First-principles data

PBE gives TmV4Al8 [I4/mmm] a lattice constant a of 9.064 Å and a lattice constant c of 5.233 Å.
revPBE predicts that ZrTi2PdSi4 [Pm] has a density of states within about 0.2 eV of the Fermi level of 0.624 states/eV per atom.
HSE06@PBE gives a sheet of BSb a theoretical band gap of 0.6 eV.
PBEsol gives FeCoPd2 [I-4m2] a net magnetic moment of 1.4 μB/atom.
PBE predicts that Ba2LaRuO6 [R-3] has a largest spin moment on one atom of 1.548 μB. Experiment gives Ba2LaRuO6 (P-1) an ordered moment of 1.96 μB (powder, for Ru, neutron diffraction).
PBE predicts that PdNiGe2 [Pmn2_1] (uniaxial strain ε = -1% along [001]) has a density of states within about 0.2 eV of the Fermi level of 0.299 states/eV per atom.
PBE predicts that InGaZnO4 (IGZO) [R3m] (+1.6% equibiaxial strain in (0001)) has a strain normal to the (0001) plane of -1.525 %.
CHGNet 0.3.0+D3(BJ) (machine-learned potential) predicts that Pb2SnTiO6 [P4/mmm] has a volume of 13 Å³/atom.
PBE+D3(BJ) gives Mg2Zn3O5 [Imm2] (+2% strain along the [100] axis, no transverse cell relaxation) a mean electron effective mass of 0.24 m_e.
SevenNet-0+D3(BJ) (machine-learned potential) gives KCdSb [P4/nmm] (uniaxial strain ε = +1.5% along [110]) a volume of 31 Å³/atom.
PBE predicts that an isolated sheet of VReSe4 has a mean electron effective mass of 0.60 m_e.
r2SCAN predicts that Ga2B3N4As [R3m] (+1.2% equibiaxial strain in (0001)) has a density of states within about 0.2 eV of the Fermi level of 0.123 states/eV per atom.
PET-MAD-S 1.6 (machine-learned potential) predicts that Sn3S2Se [P-3m1] (on the lattice of Pb3S2Se) has a shear modulus (Hill average) of 23.80 GPa, a Young's modulus (Hill average) of 59.26 GPa, an elastic constant C11 of 69.02 GPa, an elastic constant C12 of 21.37 GPa, an elastic constant C13 of 26.31 GPa and an elastic constant C33 of 62.37 GPa.
RPBE gives Li8Se3O [Pm-3m] (remark: without LO-TO splitting) a highest zone-center phonon frequency of 515 cm-1.
PBE+D3(BJ) gives Al3GaAs4 [P-43m] (-1.5% equibiaxial strain in (111)) a theoretical band gap of 1.1 eV. In experiments on unstrained Ga0.25Al0.75As (alloy, F-43m), the band gap is 2.0 eV (300 K, indirect, Schottky barrier photoresponse).
PBEsol predicts that high quartz (silica) (-1.5% equibiaxial strain in (0001)) has a lattice constant a of 5.007 Å, a lattice constant c of 5.661 Å, a density of 2.435 g/cm³, a mean distance to the nearest neighbour of 1.613 Å, a shortest distance from Si to its first shell of neighbours of 1.613 Å and a longest distance from Si to its first shell of neighbours of 1.613 Å. Experimentally, unstrained SiO2 (β-quartz, P6222) has a = 5.01, c = 5.47 Å (high-temperature phase) and a density of 2.53 g/cm³ (high-temperature phase).
PBEsol gives SnSi2O6 [C2/c] (+0.5% biaxial strain in the (100) plane) a longest distance from O to its first shell of neighbours of 1.682 Å and a strain normal to the (100) plane of -0.329 %.
PBEsol gives PbLaFe2O6 [R32] a lattice constant a of 5.406 Å, a lattice constant c of 13.18 Å, a density of 8.270 g/cm³ and a mean distance to the nearest neighbour of 2.043 Å.
PBEsol predicts that corundum-type titanium(III) oxide [R-3c] (+1% (10-10) biaxial strain, out-of-plane dimension fixed) (remark: doubtful) has a density of states within about 0.2 eV of the Fermi level of 0.424 states/eV per atom.
PBEsol gives Ba2YTaF12 [C222] (+2% strain along the [010] axis, no transverse cell relaxation) (remark: doubtful: the differences between the cells may be largely numerical noise or rounding) a mean electron effective mass of 6.91 m_e.
r2SCAN gives Ta5Al2C3 [R-3m] (P = 8 GPa) a density of states within about 0.2 eV of the Fermi level of 0.152 states/eV per atom.
SevenNet-l3i5 (machine-learned potential) gives antiperovskite Cu3PdN (-1.5% equibiaxial strain in (110)) an energy relative to the unstrained cell of 3.193 meV/atom and a mean in-plane stress, positive in tension of -2.922 GPa.
PET-OMat-S (machine-learned potential) gives SiGe [Cm] a volume of 22 Å³/atom.
BLYP predicts that In3GaP3As [R3m] (+2% biaxial strain in the (0001) plane) (remark: doubtful: the gap is so narrow that the bands may be crossed or inverted) has a theoretical band gap of 0.1 eV.